Computed values

r²SCAN run on Al11S16 in P-4m2, (001) surface finished: work function = 3.57 eV
HSE run on Sc2SeS2 in Immm finished: computed least direct gap = 2.59 eV, computed band gap with spin-orbit coupling = 2.10 eV, density = 3.39 g/cm³, energy above competing phases = 17 meV/atom
ensemble Monte Carlo (on r2SCAN's valleys corrected by HSE06) run on ordered Mg0.5Zn0.5S in #115 finished: mean velocity of electrons over their first 50 nm at 100 kV/cm = 1.59 10⁷ cm/s, drift velocity of electrons at 100 kV/cm = 1.76 10⁷ cm/s
r²SCAN run on Ca2Pd2Bi in #43 finished: net moment = 0.00 μB/atom
HSE run on NiVO4 in #12 finished: computed least direct gap = 2.08 eV, density = 4.33 g/cm³, energy above competing phases = 165 meV/atom
r²SCAN run on Ac3Cu2Si4 in #12 finished: bulk modulus = 83 GPa
r2SCAN+rVV10 run on K3GdI6 in #5 (remark: the magnetic order is undecided) finished: net moment = 0.70 μB/atom
r²SCAN run on BT2 (BaTi2O5) in #62 finished: bulk modulus = 108 GPa
r²SCAN run on Ga4SiO8 (20-1) surface in #12 finished: surface energy = 0.97 J/m2
r2SCAN+U run on Li4Co3Sn3Sb2O16 in #8 finished: energy of formation = -1.82 eV/atom
r²SCAN run on Y3GaSe2 in Immm finished: energy of formation = -1.66 eV/atom
r²SCAN run on Ca4Ni4Ge3 in #63 finished: volume = 19.2 Å³/atom
r²SCAN run on AuCu3-type PuPd3 in Pm-3m finished: net moment = 0.00 μB/atom
rev-vdW-DF2 run on Cs2CuO2 in #139 finished: energy of formation = -1.15 eV/atom
r2SCAN with independent particles and r2SCANh's gap run on Pb3SnTe4 in #123, gap: own, wavelength: 589, thickness: 500 finished: spread of the onset of absorption between polarisations = 0.04 eV, absorption coefficient at 589 nm = 68.25 per μm, limiting solar efficiency of a film 500 nm thick = 24.1 %, electronic permittivity by independent particles = 23.75; vs lab value: Sn0.25Pb0.75Te (alloy, Fm-3m): electronic permittivity 38 (film, 300 K, infrared reflectivity)
Boltzmann equation in PET-MAD, on a structure that the potential relaxed and DFT didn't run on barium lithium fluoride (LiBaF3) in #221, temperature: 300 finished: mean lattice thermal conductivity at 300 K by the Boltzmann equation in a learned potential = 3.74 W/(m K), lattice thermal conductivity in its best direction at 300 K by the Boltzmann equation in a learned potential = 3.74 W/(m K), lattice thermal conductivity in its worst direction at 300 K by the Boltzmann equation in a learned potential = 3.74 W/(m K), ratio of the best direction's lattice thermal conductivity to the worst's at 300 K by the Boltzmann equation in a learned potential = 1.00, mean lattice thermal conductivity with one isotope of each element at 300 K by the Boltzmann equation in a learned potential = 3.76 W/(m K), mean width of the phonons, as a share of their frequency, at 300 K by the Boltzmann equation in a learned potential = 3.80 %
r²SCAN run on Pd2BiPo in #187 finished: density = 11.33 g/cm³, energy above competing phases = -13 meV/atom, cohesive energy = 3.45 eV/atom, states at Fermi level = 0.46 per eV per atom
phonons alone in PBEsol, at 300 K run on Ti6ON2 in #58 finished: mean free path of electrons at 300 K = 6.7 nm
r²SCAN run on ThB2O5 in C2/c finished: volume = 12.7 Å³/atom; vs lab value: volume 12.59 Å³/atom (diffraction)
GGA-PBEsol run on Li8CaZn4 in #139 finished: phonon-limited resistivity at 300 K = 14.3 μΩ cm
Boltzmann equation in r2SCAN, with Ag's mass set to 23 run on AgAsO3 in #148, temperature: 300, mass of: Ag, mass: 23.0 finished: share of the lattice thermal conductivity that is tunnelling between modes at 300 K by the Boltzmann equation in r2SCAN, with one element's mass changed = 8.68 %, share of the heat-carrying phonons' scattering that is by four-phonon collisions at 300 K by the Boltzmann equation in r2SCAN, with one element's mass changed = 11.7 %, free path beyond which half of the heat is carried at 300 K by the Boltzmann equation in r2SCAN, with one element's mass changed = 18.5 nm, lattice thermal conductivity along a at 300 K by the Boltzmann equation in r2SCAN, with one element's mass changed = 6.42 W/(m K), lattice thermal conductivity along b at 300 K by the Boltzmann equation in r2SCAN, with one element's mass changed = 6.42 W/(m K), lattice thermal conductivity along c at 300 K by the Boltzmann equation in r2SCAN, with one element's mass changed = 2.34 W/(m K)
an optimally tuned hybrid (PBE-based) run on Cu2CdSiSeS3 in #8 finished: tuned share of exact exchange at short range = 27.0 %, spread of the Wannier function that it's tuned on = 0.72 Å²
GGA-PBEsol run on Au2HfIn in Fm-3m finished: energy of formation = -0.43 eV/atom
Boltzmann equation in PET-OMat, on a structure that the potential relaxed and DFT didn't run on CuCrSbO6 in #102, temperature: 300 finished: mean width of the phonons, as a share of their frequency, at 300 K by the Boltzmann equation in a learned potential = 1.51 %, share of the lattice thermal conductivity that is tunnelling between modes at 300 K by the Boltzmann equation in a learned potential = 3.37 %, share of the heat-carrying phonons' scattering that is by four-phonon collisions at 300 K by the Boltzmann equation in a learned potential = 4.1 %, free path beyond which half of the heat is carried at 300 K by the Boltzmann equation in a learned potential = 37.0 nm
PBE0 run on In2Si2O7 in C2/m (remark: without LO-TO splitting) finished: top optical phonon = 1156 cm-1; vs lab value: highest zone-centre phonon 1175 cm⁻¹ (infrared spectroscopy)
r²SCAN run on α-strontium carbodiimide in #62 finished: net moment = 0.00 μB/atom
r²SCAN run on Cu2CdGeS4 in I-42m finished: density = 4.62 g/cm³, energy above competing phases = -5 meV/atom, cohesive energy = 3.59 eV/atom; vs lab value: Cu2CdGeS4 (orthorhombic, Pmn21): density 4.6 g/cm³ (calculated from X-ray cell)
Eliashberg theory (on r2SCAN's linear response, with PBEsol's spin-orbit correction) run on Sc3Te2Se2 in #12 finished: Sommerfeld coefficient γ in r2SCAN, with any correction for spin-orbit coupling = 6.68 mJ/(mol K²), superconducting temperature by anisotropic Eliashberg theory in r2SCAN, with any correction for spin-orbit coupling = 0.0 K, electron-phonon coupling λ in r2SCAN, with any correction for spin-orbit coupling = 0.23, superconducting temperature by isotropic Eliashberg theory in r2SCAN, with any correction for spin-orbit coupling = 0.0 K, product of λ and the phonons' mean square energy = 91.2 meV², logarithmic mean energy of the phonons that couple in r2SCAN, with any correction for spin-orbit coupling = 17.0 meV
GGA-PBEsol run on Ti4MoTe4 (110) surface in #87 finished: work function = 3.56 eV
HSE run on PrScS3 in #62 (remark: 4f levels left out) finished: computed least direct gap = 2.85 eV
r2SCAN's bands fitted to HSE06's (with spin-orbit coupling) run on Y3AlO6 in #36, temperature: 900, bands: hse06, doping: 21 finished: band gap of the bands used, in HSE06 with spin-orbit coupling, negative for an overlap = 6.10 eV
r²SCAN run on Nd3Rh3Si in #12 finished: density = 8.36 g/cm³, energy above competing phases = 32 meV/atom, states at Fermi level = 0.50 per eV per atom